Computed values

formula  symmetry  system  theory  result  observed
NaCl-type NaI  -  -  PBEsol  bulk modulus 17 GPa  bulk modulus 15.1 GPa (piston volume)
zincblende InSb  -  -  PBEsol  bulk modulus 43 GPa  bulk modulus 45.6 GPa (zincblende, ultrasonic)
tetragonal PbTiO3  P4mm  +2% biaxial strain in the (001) plane  vdW-DF2  theoretical lowest direct bandgap 2.003 eV  -
RuMoN  I-4m2  -  PET-OMAD-S (machine-learned potential)  ΔH_f -0.06 eV atom⁻¹  -
half-Heusler LiAlSi  -  under biaxial strain of -2% in the (110) plane  LDA  volume 16.3 Å3/atom  unstrained LiAlSi (F-43m): volume 17.38 Å³/atom (diffraction)
tetragonal LaIrSi3  I4mm  under biaxial strain of +2% in the (001) plane  PET-OMat-S (machine-learned potential)  volume 18.7 Å3/atom  unstrained LaIrSi3 (I4mm): volume 18.04 Å³/atom (diffraction)
alpha-Sn  Fd-3m  +2% uniaxial deformation along [111], cell otherwise fixed  GFN1-xTB (tight binding)  strain energy E_s 4.268 meV/atom; σ_uniaxial (tensile > 0) 1.886 GPa  -
rhombohedral NaNCO  R3m  under biaxial strain of -1.2% in the (0001) plane  MACE-MPA-0 (machine-learned potential)  strain energy E_s 0.554 meV/atom; average in-plane stress (σ_xx + σ_yy)/2 (tensile > 0) -0.504 GPa  -